Simulation summary

CaHf4N6 in Cmcm was studied in HSE06 with spin-orbit coupling where it matters, at 300 K, where its density of states effective mass of holes calculated with the HSE06 hybrid functional equals 2.82 m0. Cu8Mg16In7WSe32 in P1 was studied in r2SCAN+rVV10, where its bulk modulus B equals 54 GPa. AsIn3Se2Te in Cm was studied in r2SCAN+rVV10, where its net magnetization equals 0.00 μ_B/atom. hexagonal B2Re was studied in r²SCAN, where its shear elastic modulus equals 292 GPa and its modulus of elasticity equals 686 GPa. When it is measured, the shear modulus is 273 GPa (hexagonal B2Re type, 295 K, resonant ultrasound spectroscopy) and the Young's modulus is 712 GPa. Within r²SCAN, the (001) Bi2Pd5 surface in C2/m is found to have a vacuum work function of 4.46 eV. Within r²SCAN, luzonite-type Ga3InP4 is found to have a formation energy from the elements of -0.46 eV atom⁻¹. Within r²SCAN, the (001) Ga9Rh2Sc3 surface in Immm is found to have a vacuum work function of 3.97 eV. Within HSEsol, Cu2Ga2SSe3 in C2 is found to have a calculated band-gap energy of 1.59 eV. As measured, CuGaS0.5Se1.5 (alloy, I-42d) has an optical gap of 1.67 eV (absorption).